crystal  space group  system  expt.  functional  remark  result
CuMnSb  I-4m2  -1.5% strain applied along the [100] axis  unstrained CuMnSb (cubic half-Heusler, F-43m): ordered moment 3.9 μB (for Mn)  DFT (PBEsol)  -  density of states within about 0.4 eV of the Fermi energy 0.408 states/eV per atom; highest spin moment of any atom 3.824 Bohr magnetons; total energy per atom referenced to zero strain 1.411 meV/atom; applied uniaxial stress (σ > 0 for tension) -1.497 GPa
NiSi2  Fm-3m  -  a = 5.406 Å (cubic Fm-3m, diffraction), density 4.83 g/cm³  DFT (PBE)  -  lattice parameter along the a axis 5.451 Å; ρ 4.712 g/cc; average nearest-neighbor distance 2.360 Å; shortest center-to-vertex distance in the Ni coordination polyhedron 2.360 Å; maximum distance from Ni to its first-shell neighbors 2.360 Å
Ga4TeSe2S  P3m1  -3% biaxial strain parallel to (0001)  -  DFT (LDA)  -  computed electronic band gap 0.32 eV
Mg2SSe  P-4m2  -  -  DFT (PBE)  -  volume 25.5 Å³/atom
Ta2O5  Cmmm  -  Ta2O5 (phase not stated): band gap 3.9 eV  DFT (r2SCAN)  -  computed electronic band gap 2.64 eV
MgCdZn2O4  Pm  -0.8% biaxial strain parallel to (001)  -  DFT (PBE)  -  lattice parameter along the a axis 5.384 Å; b 3.335 Å; length of lattice vector c 5.931 Å; ρ 5.168 g/cc; average nearest-neighbor distance 2.015 Å; shortest center-to-vertex distance in the Zn coordination polyhedron 1.961 Å
MoFe2B4  Immm  +1.5% uniaxial deformation along [001], cell otherwise fixed  -  MACE-MPA-0 (machine-learned potential)  -  total energy per atom referenced to zero strain 3.104 meV/atom; applied uniaxial stress (σ > 0 for tension) 7.760 GPa
Ti3CoPd2Ge3  Amm2  +1% strain applied along the [100] axis  -  AM05  -  computed electronic band gap 0.00 eV
HfZrSi2O8  Pm  -  -  SevenNet-l3i5 (machine-learned potential)  -  formation energy per atom -2.94 eV per atom
Al2SeS  -  nanosheet, strained +1% along both in-plane axes  -  revPBE  -  total energy per atom referenced to zero strain 1.388 meV/atom; mean in-plane 2D stress (positive = tensile) 0.902 N/m
Ta2NbC3  P-3m1  -  -  PET-OMat-S (machine-learned potential)  -  Hill shear modulus 174.1 GPa; E_Hill 438.5 GPa; single-crystal elastic constant C11 523.8 GPa; single-crystal elastic constant C12 176.1 GPa; single-crystal elastic constant C13 212.8 GPa; single-crystal elastic constant C33 487.4 GPa
YInGa2O6  P-3m1  +1.5% biaxial strain in the (0001) plane  -  LAK  -  hole conductivity effective mass (directional harmonic mean) 2.101 mₑ
CrGeTe3  -  nanosheet, strained -1.2% along both in-plane axes  -  DFT (PBEsol)  -  E_vac − E_CBM 4.68 eV
SnO2  P6222  -  SnO2 (cassiterite, tetragonal, P42/mnm): density 6.992 g/cm³ (X-ray)  DFT (PBEsol)  -  ρ 3.688 g/cc; average nearest-neighbor distance 1.933 Å; lattice parameter along the a axis 5.978 Å; length of lattice vector c 6.578 Å; Sn-site bond length averaged over the 4 nearest neighbours 1.933 Å
FeCo2NiB4  Pm  -  -  MACE-MPA-0 (machine-learned potential)  -  volume 7.8 Å³/atom
WSSe  Pm  -2.4% biaxial strain parallel to (001)  -  PBE+D3(BJ)  -  lowest zone-center optical phonon frequency (negative if imaginary) 28.62 cm-1
Y2ScAlN4  R3m  R3m-type order, 10% pairs of dissimilar atoms  -  PET-OMat-S+D3(BJ) (machine-learned potential)  -  volume 12.0 Å³/atom
NbMoRu6  P-6m2  -  -  SCAN  -  density of states within about 0.2 eV of the Fermi energy 1.199 states/eV per atom
rock-salt BaTe  Fm-3m  -  volume 42.62 Å³/atom (diffraction)  DFT (PBE)  -  volume 44.4 Å³/atom
CsCl-type CsF  Pm-3m  -  CsF (NaCl structure, Fm-3m): shear modulus 9.61 GPa (polycrystal, 298 K, Voigt-Reuss-Hill average of single-crystal constants, from single-crystal elastic constants), Young's modulus 25.41 GPa (polycrystal, 298 K, Voigt-Reuss-Hill average of single-crystal constants, from single-crystal elastic constants), Poisson's ratio 0.323 (polycrystal, 298 K, Voigt-Reuss-Hill average of single-crystal constants, from single-crystal elastic constants)  DFT (PBEsol)  -  Hill shear modulus 11.10 GPa; E_Hill 29.82 GPa; relative energy (rocksalt phase = 0) 82.93 meV/atom; isotropic Poisson ratio (VRH) 0.343
Ni  -  -  ordered moment 0.6 μB (for Ni, reduced to saturation at 0 K)  DFT (r2SCAN)  -  density of states within about 0.2 eV of the Fermi energy 1.227 states/eV per atom; ⟨vF⟩ 3.545 10⁵ m/s; spin polarization around the Fermi energy -76.93 %; highest spin moment of any atom 0.799 Bohr magnetons
InGaTe2  -  nanosheet  -  PBE+D3(BJ)  without LO-TO splitting  highest phonon wavenumber at q = 0 (without LO–TO splitting) 253 cm-1
NaSbF6  Fm-3m  -0.8% strain applied along the [110] axis  -  DFT (r2SCAN)  -  electron effective mass m* 0.95 mₑ
CdPTe3  C2/m  -2.25% strain applied along the [100] axis  -  PET-OMAD-S+D3(BJ) (machine-learned potential)  -  volume 27.1 Å³/atom